Calculated properties

hexagonal chromium disilicide
functional: DFT (PBEsol)
V/N: 11.7 Å³ per atom
experimental value: volume = 12.02 Å³/atom (diffraction)

(11-20) rhombohedral GeSi3C3Sn surface (space group R3m), 5.0 Å thick
functional: DFT (r2SCAN)
remark: doubtful: it includes the strain energy of another functional's geometry
surface energy σ: 1.30 J/m2

orthorhombic ordered W0.5Mo0.5Ge0.5Si1.5 (space group Amm2)
functional: DFT (r2SCAN)
formation energy per atom: -0.27 eV atom⁻¹

rhombohedral ordered InGa0.5Al0.5S3 (space group R3)
functional: PBE+D4+SOC
formation energy per atom: -0.80 eV atom⁻¹

(11-20) rhombohedral ordered Ga0.5Al0.5Sb surface (space group R3m), 8.8 Å thick
functional: PBE+D3(BJ)
surface energy σ: 0.70 J/m2

tetragonal TiYSi (space group P4/nmm), neutral v(Si), simulation box of 24 atoms
functional: DFT (PBE)
near-Fermi-level density of states (DOS, window half-width ≈ 0.4 eV): 1.064 states/eV per atom
spin polarization ratio near the Fermi energy: -3.78 %
highest spin moment of any atom: 0.351 μB

(101) tetragonal WHfO4 surface (space group P4/mmm), 11.5 Å thick
functional: DFT (PBE)
remark: doubtful: it includes the strain energy of another functional's geometry
surface energy σ: 0.96 J/m2

orthorhombic BiSbO2Br2 (space group Imma)
functional: SevenNet-l3i5+D3(BJ) (machine-learned potential)
bulk elastic modulus: 37 GPa